Computed values

Cu2LaO4 [I41/a]
functional: HSEsol
largest single-site spin moment (m_max): 0.469 μ_B

MoI3 [Pmmn]
functional: N12
largest single-site spin moment (m_max): 1.784 μ_B

AgKF4 [I4/mcm], neutral Ag_i, supercell of 24 atoms
functional: DFT (PBEsol)
largest single-site spin moment (m_max): 0.126 μ_B

ordered Hf0.5Ti0.5Br2.5I0.5 [Cm]
functional: HSE06+D3(BJ)
largest single-site spin moment (m_max): 1.534 μ_B

CsMnF4 [P4/n]
functional: r²SCAN+rVV10
largest single-site spin moment (m_max): 3.429 μ_B
measured: ordered moment = 4 μB (for Mn, 2.2 K, neutron powder diffraction)

namansilite (MnNaSi2O6)
functional: DFT (PBEsol)
largest single-site spin moment (m_max): 3.317 μ_B

MnCaOS(100) [Cmc21], 3.7 Å slab
functional: r²SCAN+rVV10
remark: not the ground state
largest single-site spin moment (m_max): 3.985 μ_B

VTi2Se6 [C2/m]
functional: HSE03
largest single-site spin moment (m_max): 1.665 μ_B

Fe2Ba3O5Br2 [I213]
functional: DFT (r2SCAN)
remark: not the ground state
largest single-site spin moment (m_max): 3.800 μ_B

Mg3BN3 [P4/mmm], Au_Mg (5-fold site), substitution level 1/24
functional: r²SCAN+rVV10
largest single-site spin moment (m_max): 0.153 μ_B

V2Sc2O7(010) [C2/m], 8.9 Å slab
functional: HISS
largest single-site spin moment (m_max): 0.803 μ_B

AgRuF6 [R-3]
functional: SCAN
largest single-site spin moment (m_max): 2.058 μ_B

Ni2CeGe2 [I4/mmm]
functional: DFT (PBEsol)
largest single-site spin moment (m_max): 0.000 μ_B
spin polarisation near the Fermi level: 12.48 %

MnSrAsO6 [P312]
functional: HISS
largest single-site spin moment (m_max): 2.656 μ_B

CoRaTeO6 [P312]
functional: hybrid DFT (HSE06)
largest single-site spin moment (m_max): 1.060 μ_B

Bi2SO6 [C2/c], H_O (site 1 of 3), 4.17% H doping
functional: DFT (r2SCAN)
remark: doubtful
largest single-site spin moment (m_max): 0.190 μ_B

BaVSn2F8 [P-1]
functional: DFT (PBEsol)
largest single-site spin moment (m_max): 2.218 μ_B

Ni3PtFe3(100) [I4mm], 5.1 Å slab
functional: DFT (r2SCAN)
largest single-site spin moment (m_max): 3.215 μ_B

Na16SbSe15 [P3m1]
functional: DFT (r2SCAN)
largest single-site spin moment (m_max): 0.280 μ_B

AlCoVTi [F-43m]
functional: DFT (LDA)
largest single-site spin moment (m_max): 1.907 μ_B

Rb2SrCaAs2 [P-4m2], Si substituting for As, 1 in 8
functional: PBEsol+SOC
remark: doubtful: differences from other cells or methods may come from unequal k-meshes, smearings or other settings
largest single-site spin moment (m_max): 0.188 μ_B

RhPO5 [C2/c]
functional: HISS
largest single-site spin moment (m_max): 0.837 μ_B

Zr3GeO8 [I-42m], Re substituting for Zr (4-fold site), 8.33% Re
functional: DD-r²SCANH
remark: doubtful: differences from other cells or methods may come from unequal k-meshes, smearings or other settings
largest single-site spin moment (m_max): 0.573 μ_B

RuRb2Cl5Br(100) [I4mm], 7.0 Å slab
functional: hybrid DFT (HSE06)
largest single-site spin moment (m_max): 1.540 μ_B

double perovskite NiMoBa2O6
functional: Hartree-Fock
remark: not the ground state
largest single-site spin moment (m_max): 1.913 μ_B
measured: ordered moment = 2.04 μB (for Ni, neutron powder diffraction)

PtMnSe3S [Pm]
functional: hybrid DFT (HSE06)
largest single-site spin moment (m_max): 3.711 μ_B

MoFeO4Cl [P4/nmm], 2D form, 2L
functional: optB88-vdW
remark: not the ground state
largest single-site spin moment (m_max): 3.848 μ_B

MnMgF4 [C2/c]
functional: vdW-DF2
largest single-site spin moment (m_max): 4.568 μ_B

delafossite GaCuO2 [R-3m], Mo_Ga, 25% Mo doping
functional: DFT (PBEsol)
remark: doubtful: two programs disagree under PBEsol
largest single-site spin moment (m_max): 1.562 μ_B

zircon-type ScVO4 [I41/amd], Re substituting for V, 1 in 8
functional: DFT (PBEsol)
remark: doubtful: two programs disagree under PBEsol
largest single-site spin moment (m_max): 0.706 μ_B

Al2SrAs2 [P63/mmc], neutral V_Al, supercell of 40 atoms
functional: DFT (r2SCAN)
largest single-site spin moment (m_max): 0.033 μ_B

ZnNi4O5(100) [C2/m], 4.3 Å slab
functional: DFT (PBEsol)
remark: not the ground state; doubtful
largest single-site spin moment (m_max): 0.645 μ_B